Simulation summary

r²SCAN gives CaAuIn (Pnma) a formation energy of -0.77 eV/atom.
derived from HSE06, and from the study of self-trapping (r2SCAN, with the carrier's self-interaction removed), with any spin-orbit correction gives zinc azide (C2) a computed band gap, with any spin-orbit shift, less the depth of the self-trapped hole's level of 3.43 eV.
r²SCAN gives ZrSnO4 (Cmmm) a density of 6.05 g/cm³, an energy above competing phases of 41 meV/atom and a cohesive energy of 6.12 eV/atom.
As measured, CrBr3 (R-3) has an optical gap of 1.68 eV (4.2 K, optical absorption). HSE predicts that rhombohedral chromium tribromide has a computed band gap of 3.00 eV.
r²SCAN gives a neutral N vacancy in Ca3Al2N4 (P212121) (N-rich) a formation energy of 4.32 eV.
HSE gives Ag2Ga2Se3S (C2) a computed band gap of 1.65 eV.
r²SCAN gives DyIr2Si2 (I4/mmm) a bulk modulus of 191 GPa.
r²SCAN predicts that BaHf(BO3)2(10-17) surface (R-3) has a surface energy of 0.79 J/m2.
r2SCAN+U predicts that CaCo2O4 (Pmmn) has a shear modulus of 79 GPa and a Young's modulus of 204 GPa.
When Mg3Pt (P63cm) is measured, the formation enthalpy is -215.6 kJ/mol (powder, 298 K, solution calorimetry). r²SCAN predicts that Mg3Pt (P63/mmc) has a formation energy of -0.60 eV/atom.
RPBE gives BaLaSi2(010) surface (Cmcm) an adsorption energy of N by RPBE of -0.34 eV.
r²SCAN predicts that Sc8CoNi2 (C2/m) (remark: the magnetic order is undecided) has a net magnetic moment of 0.02 μB/atom.
r²SCAN predicts that Ca3InO(100) surface (Pm-3m) has an adsorption energy of whole NH3 in r2SCAN of -0.61 eV.
an optimally tuned hybrid with spin-orbit coupling predicts that RbSb2Se4 (P-1) has a computed band gap of 1.76 eV.
r²SCAN gives the point defect Be_i in ScHf3N2 (P-3m1) a binding energy of one added Be atom of -0.71 eV, a volume that one added Be atom takes up of 8.6 Å³ and a change of the cell's net moment with one Be atom added of 1.17 μB.
HSE predicts that FeTiTaO6 (P42nm) has a largest atomic moment of 4.06 μB, a magnetisation of 0.00 T and a lead of parallel spins over the best other order of -5 meV per magnetic atom.